Calculated properties

Compound, Symmetry, System, Theory, Remark, Result, experiment
HfSnGeSiO8, I-4, 1 + 1 superlattice, AM05, doubtful, hole effective mass (harmonic mean over directions) 1.270 m_e, -
wurtzite CdTe, -, -, GLLB-SC, -, hole effective mass (harmonic mean over directions) 0.226 m_e, "CdTe (zincblende, F-43m): hole mass = 0.66 m_e"
AgCu2Sn, "Pmm2, #25", -, GGA-PBE, -, electronic DOS in a window of about ±0.4 eV centered on the Fermi energy 0.268 states/eV per atom, -
TiTe2, -, "isolated sheet, bilayer, 180° twist, Te above subsurface Te", rSCAN, -, electronic DOS in a window of about ±0.2 eV centered on the Fermi energy 0.430 states/eV per atom, -
SnPbSSe, "P3m1, #156", 4:4 superlattice, GGA-PBEsol, -, electronic DOS in a window of about ±0.4 eV centered on the Fermi energy 0.114 states/eV per atom, -
Li4Cu2GeSb, "P-4m2, #115", 2:2 superlattice, GGA-PBE, -, V/N 14.6 Å³/atom, -
V4Ga2PN, "P-3m1, #164", 1:1 superlattice, GGA-PBE, -, electronic DOS in a window of about ±0.4 eV centered on the Fermi energy 0.826 states/eV per atom, -
CoPdNi2Ge2Si2, "Pmm2, #25", 2:2 superlattice, r²SCAN, -, ρ 7.877 g/cc; mean NN distance 2.359 angstrom; lattice parameter a 3.285 angstrom; unit-cell edge length b 12.88 angstrom; cell length c 4.827 angstrom; Co–neighbour distance averaged over the 12 closest atoms 2.635 angstrom, -
cubic LaAlO3, "Pm-3m, #221", -, GGA-PBE, -, computed bandgap 3.50 eV, "LaAlO3 (rhombohedral perovskite, R-3c): band gap = 5.5 eV (single crystal, 300 K, VUV optical absorption)"
TaNbC2, "P-6m2, #187", -, MACE-MPA-0 (machine-learned potential), -, bulk modulus B0 285 GPa, -
MgZnSn2O6, Pm, 2 + 2 superlattice, rigid-ion Morse (force field), -, V/N 11.6 Å³/atom, -
YScO3, "P3m1, #156", 1:1 superlattice, GGA-PBEsol, -, hole effective mass (harmonic mean over directions) 0.871 m_e, -
PdRuFe4, Cmme, 2 + 2 superlattice, MACE-MPA-0 (machine-learned potential), -, enthalpy of formation 0.12 eV/atom, -
GdC, "Fm-3m, #225", -, PW91, doubtful, electronic DOS in a window of about ±0.4 eV centered on the Fermi energy 0.931 states/eV per atom; DOS spin polarization near EF -36.97 %, -
GeBi2Te4, -, isolated sheet, rev-vdW-DF2, doubtful, electron affinity 4.43 eV, -
TaNbRe2, "C2/m, #12", -, LAK, -, enthalpy of formation -0.27 eV/atom, -